Computed values

At the RPBE against the same structure level, B1 yttrium monotelluride (compare: structure) shows a RPBE energy relative to the lower-energy structure reported for its trial of 39 meV/atom.

At the r2SCAN level, Rh3CoO6 (001) (space group P21) (without spin polarization) shows a γ_surf of 1.4 J/m².

According to r2SCAN, InSe: monolayer InSe with 3 S added and 1 Se removed, structure 2ef9c7 has a net change in energy since the start of -2.62 eV.

At the r2SCAN+rVV10 level, SnKP (10-10) (space group P63mc) shows a γ_surf of 0.6 J/m².

According to PBE, OsLa2 (110) (space group Pnnm) has a γ_surf of 0.7 J/m².

According to PBE, NiLaAsO (112) (space group P4/nmm) (without spin polarization) has a work function φ of 3.5 eV.

According to r2SCAN, the (110) surface of TiCoCuSn (space group F-43m) has a γ_surf of 1.5 J/m².

At the r2SCAN+rVV10 level, BaSeS (space group P-1) shows a density of 4.42 g/cm³, a formation energy ΔEcp relative to the most competing phases of 18 meV/atom and a cohesive energy of 4.33 eV per atom.

At the r2SCAN level, Sn6Nb6Th (space group P6/mmm) shows a volume of 22 Å^3/atom.

According to r2SCAN, InNi2Ho2 (space group Cmmm) has a volume of 20 Å^3/atom.

At the PBE level, the (101) surface of BiTh2N2 (space group I4/mmm) shows a work function φ of 3.8 eV.

At the r2SCAN+U level, VMgO3 (space group Cmcm) shows a formation enthalpy of -2.7 eV per atom.

According to ΔSCF with PBEsol, {Ca11Y1}[Al7Mg1](Si12)O48:Ce phosphor has an Eem of 2.513 eV.

At the r2SCAN level, Si: silicon with 4 O added and 1 Si removed, structure 87968f shows a net change in energy since the start of -1.83 eV.

At the r2SCAN+rVV10 level, Ba3PtO (space group Cmcm) shows a formation enthalpy of -1.4 eV per atom.

At the VASP (PBE+U) level, Zn in Al24Ga12N36 shows a defect level above the VBM of 0.8094 eV, a log₁₀ of the hole capture rate constant of -5.30 cm³/s, a DLTS signal peak temperature Tp of 338 K and a coefficient of radiative electron capture of 0.912 10⁻¹³ cm³/s.

According to our DFT code (PBEsol), SiC: 4H-SiC with 2 Al and 1 C added, and 3 Si removed, in charge state −2, structure 9aaa5b has a net change in energy since the start of 0.01 eV.

According to vdW-DF-cx, Be4TeSe3 (space group R3m) has a formation enthalpy of -0.7 eV per atom.

At the r2SCAN level, Be2Th (space group P6/mmm) shows a volume of 18 Å^3/atom.

At the r2SCAN+rVV10 level, SnZn2S4 (space group I-4) shows a total magnetic moment per atom of 0.0 μB/atom.

According to r2SCAN, CdY2Se4 (space group P2/c) has a density of 4.97 g/cm³, a formation energy ΔEcp relative to the most competing phases of 40 meV/atom and a cohesive energy of 4.52 eV per atom.

At the HSE06 level, Cs2ICl (space group Fm-3m) shows a theoretical band gap of 5.7 eV.

At the r2SCAN level, Ni2MoP3 (space group P-6m2) shows a formation enthalpy of -0.6 eV per atom.

According to r2SCAN, sodium tetrathioantimonate (space group I-43m) has a total magnetic moment per atom of 0.0 μB/atom.

At the PBE level, L12 Co3Cr (space group Pm-3m) shows a total magnetic moment per atom of 0.2 μB/atom.

At the DFT code (LDA) level, the Ag–GaP(110) junction with 3 ML of BeTe inserted at the interface shows a Schottky barrier height for electrons of 1.61 eV, a log10 of the mid-gap state density of 13.21 per eV and cm² and a W_sep of 1.32 J/m².

According to r2SCAN, Nb5Sb4 (space group I4/m) has a volume of 21 Å^3/atom. As measured, Nb5Sb4 (I4/m) has a volume of 21.02 Å³/atom (diffraction).

According to HSE (33% exact exchange) defect energies with mass action, a crystal of CuGaSe2 grown at anion share 1, copper share 1 and a temperature of 950 °C, with lithium doping of 10^19 per cm³ has a compensating charge density (log10 of the value in cm⁻³) of 17.79 and a supersaturation in energy terms of -0.618 eV.

At the HSE06 level, monoclinic gallium monotelluride (space group C2/m) shows a theoretical band gap of 1.7 eV. Experiment gives it a band gap of 1.66 eV (298 K).

At the r2SCAN+rVV10 level, SnLuNaO4 (space group Pnma) shows a formation enthalpy of -2.6 eV per atom.

According to r2SCAN+rVV10, with faces that PET-OMat relaxed and DFT didn't, Cu2EuTe2 (space group P-3m1) (face: (0 0 1)) has a formation energy of a 5 nm nanoparticle (slabs relaxed with an MLIP only) of -0.722 eV per atom.

At the r2SCAN+U level, a neutral vacancy on the oxygen sublattice (V_{O}) in SnFeLiO4 (space group Imma) shows a ΔM_tot per vacancy of 2 Bohr magnetons.